Computed values

Calculations on GaN–AlN alloy (29% AlN) doped with Mg to 10^18 cm⁻³, grown at 900 °C, anion share 1 and a hydrogen partial pressure of 10^0 bar, with a post-growth anneal at 900 °C with r2SCAN (remark: hydrogen from H2 or its compound with the anion, whichever gives it the lower chemical potential) yield an EF at room temperature of 0.182 eV.
With r²SCAN, we obtain for Zn3(AsO4)2 [R-3m] a volume per atom of 11 Å3/atom. In experiments on Zn3(AsO4)2 (P21/c), the volume is 11.87 Å³/atom (diffraction).